Calculated properties

## BAs (P6_3/mmc, no. 194), +4.5% uniaxial strain along [11-20]
DFT-LDA results
calculated bandgap: 0.00 eV
measured: unstrained BAs (zincblende, F-43m): band gap 1.83 eV (single crystal, UV-Vis transmission)

## HfWTi2Si4 (Pm, no. 6), +2% uniaxial strain along [010]
GGA-PBEsol results
calculated bandgap: 0.00 eV

## orthorhombic SiSe2
GW (G0W0 from PBE) results
calculated bandgap: 2.86 eV
measured: SiSe2 (phase not stated): band gap 2.4 eV

## CuAu-ordered Ga2PAs, +1% biaxial strain in the (001) plane
RPBE results
calculated bandgap: 0.82 eV
measured: unstrained Ga2PAs (alloy, F-43m): band gap 2.0 eV (300 K)

## SnSi4Ge5 (I-4, no. 82), +1.6% uniaxial strain along [001], other dimensions held
HSE06@PBE results
calculated bandgap: 0.99 eV

## InBNP (P3m1, no. 156), on the lattice of GaBNP
DFT-LDA results
calculated bandgap: 0.28 eV

## InAlP2 (P-4m2, no. 115), +2.4% uniaxial strain along [001]
DFT-LDA results
calculated bandgap: 1.36 eV
measured: Al0.5In0.5P (alloy, F-43m): smallest direct gap 2.61 eV (film, 6e+17 carriers per cm³, p-type cladding layer in laser structure, photoreflectance)

## InAl3P2As2 (Pmm2, no. 25), -0.8% uniaxial strain along [100]
HSE06@PBE results
calculated bandgap: 1.72 eV

## Ta2B (P-3m1, no. 164), on the lattice of Ta2C
r²SCAN results
calculated bandgap: 0.00 eV
measured: unstrained Ta2B (C16 (Al2Cu type), I4/mcm): band gap 0 eV (a metal, no gap)

## TaNbS2F4 (P4/mmm, no. 123), -3% uniaxial strain along [100], other dimensions held
GGA-PBEsol results
calculated bandgap: 0.00 eV

## Ta3W2N5 (Amm2, no. 38), on the lattice of Ta3Nb2N5
optB88-vdW results
calculated bandgap: 0.00 eV

## InGa2AlO6 (R3, no. 146), -0.5% biaxial strain in the (0001) plane
PBE0@PBE results
calculated bandgap: 4.80 eV

## RbLiTa2O6 (Fm-3m, no. 225), at 2.5 GPa
GGA-PBE results
calculated bandgap: 2.31 eV

## IrPt3Si4 (Pm, no. 6)
SCAN results
calculated bandgap: 0.00 eV

## Sr2BiNbO6 (Amm2, no. 38)
r²SCAN results
calculated bandgap: 3.66 eV

## alpha-Ga2O3 (R-3c, no. 167)
DFT-LDA results
calculated bandgap: 2.75 eV
measured: band gap 5.1 eV (α, corundum)

## Tl3AsSe3 (R3m), +2% biaxial strain in the (10-10) plane
HSE06@PBE results
calculated bandgap: 1.50 eV
measured: unstrained Tl3AsSe3 (R3m): band gap 1.3 eV

## BiTeCl (P6_3mc, no. 186), +2% biaxial strain in the (0001) plane, other dimensions held
HSE06@PBE results
calculated bandgap: 1.61 eV
measured: unstrained BiTeCl (polar hexagonal layered, P63mc): band gap 0.7 eV (optical spectroscopy)

## LuYAl2O6 (P4/mmm, no. 123), on the lattice of LaYAl2O6
GGA-PBEsol results
calculated bandgap: 2.84 eV

## TaVW2 (Pmmm, no. 47)
SCAN results
calculated bandgap: 0.00 eV

## GeSiO4 (Cmmm, no. 65), +1% uniaxial strain along [010]
r2SCAN0 results
calculated bandgap: 6.31 eV

## Si2CGe (Cm, no. 8), -1.2% biaxial strain in the (010) plane
AM05 results
calculated bandgap: 0.00 eV

## Co3Pt2Cu3Al8 (Pmm2, no. 25), +2.4% biaxial strain in the (001) plane
vdW-DF-C09 results
calculated bandgap: 0.00 eV

## ScTaO4 (I-4m2, no. 119)
GW (G0W0 from PBEsol) results
calculated bandgap: 4.24 eV

## AgCuAl2 (P-6m2, no. 187)
AM05 results
calculated bandgap: 0.00 eV

## Ti2OTeCl2 (Pmm2, no. 25)
rev-vdW-DF2 results
calculated bandgap: 0.00 eV

## SnSiO4 (Cmmm)
GW (G0W0 from PBEsol) results
calculated bandgap: 3.72 eV

## Ge2N2O (Cmc21)
PBE0 results
calculated bandgap: 5.14 eV

## MgZnSe2 (Cmmm)
PBE+D3 results
calculated bandgap: 1.71 eV

## Ba2FeNbO6 (P4/mmm, no. 123), +2.4% biaxial strain in the (001) plane
vdW-DF-C09 results
calculated bandgap: 0.00 eV

## Cd2InGaO5 (P6_3/mmc, no. 194)
GGA-PBE results
calculated bandgap: 0.25 eV

## RuCo (C2/m, no. 12)
DFT-LDA results
calculated bandgap: 0.00 eV